Computed values

compound	symmetry	case	theory	remark	result	experiment
LuAuSn	F-43m	-	PBEsol	-	volume 23.5 Å3/atom	volume 23.58 Å³/atom (diffraction)
CeOS	P3m1	-	PBE0	-	computed largest energy gap near the Fermi level 1.505 eV; computed energy of the lowest unoccupied state relative to the highest occupied state 1.505 eV	-
TaNbN	P31m	O substituting for N (site 1 of 2), 1 in 9	PBEsol	-	density of states within about 0.4 eV of the Fermi energy 0.445 states/eV per atom	-
tetragonal Zn2CuNi (110) surface	P4/mmm	5.8 Å thick layer	PBE	-	workfunction 4.45 eV	-
NiPtGeSi	Pmn21	-	MACE-MPA-0 (machine-learned potential)	-	E_form -0.48 eV/atom	-
A15 V3Ge	Pm-3n	Al substituting for Ge, 1 in 8	PBEsol	doubtful	density of states within about 0.4 eV of the Fermi energy 1.202 states/eV per atom	-
InN	-	(110)-oriented slab, roughly 11 Å in thickness, outermost In sites occupied by Al	PBEsol	-	conduction band minimum below the vacuum level 4.97 eV	-
orthorhombic TiGeSi (110) surface	F222	6.4 Å thick layer	PBE	-	density of states within about 0.2 eV of the Fermi energy 0.529 states/eV per atom	-
L10 NiFe	P4/mmm	Mn substituting for Fe, 1 in 16	PBEsol	-	a 2.469 Å; lattice constant c 3.533 Å; mean dopant-site bond length (CN = 12) 2.486 Å; relative variation of the volume per atom -0.026 %	-
FeSbS	P21/c	-	PBEsol	-	computed smallest direct gap 0.671 eV	-
monoclinic Sn3S2Se3Te	Cm	-	PBE+D3(BJ)	-	avg. interlayer spacing 6.083 Å	-
rhombohedral Si	R-3m	Ga_Si defect, -2.4% biaxial strain in the (111) plane, 1/32 doping	PBEsol	-	computed energy of the lowest unoccupied state relative to the highest occupied state 0.000 eV	-
trigonal Zr3WS2Se6	P3m1	v_Se⁰ defect (site 6 of 6), cell size N_atoms = 36	rVV10	-	density of states within about 0.4 eV of the Fermi energy 0.376 states/eV per atom	-
rhombohedral CrAl3Zn2S8	R-3m	-	PBE	-	crystal density 3.383 g/cm3; ⟨dNN⟩ 2.371 Å; a 7.118 Å; lattice constant c 17.46 Å; average bond length from Cr to its 6 closest atoms 2.416 Å; average bond length from Al to its 6 closest atoms 2.424 Å	-
MoAl5	R-3c	W substituting for Mo, 12.5% W	PBE	-	a 4.951 Å; lattice constant c 26.29 Å; mean dopant-site bond length (CN = 12) 2.793 Å; relative variation of the volume per atom -0.009 %	-
cubic MnKCsH6	F-43m	v_Cs⁰ defect, cell size N_atoms = 36	HSE06	-	computed largest energy gap near the Fermi level 4.145 eV; computed energy of the lowest unoccupied state relative to the highest occupied state 0.000 eV; net spin magnetization integrated over the cell 13 μ_B; largest single-site spin moment (m_max) 3.215 μ_B	-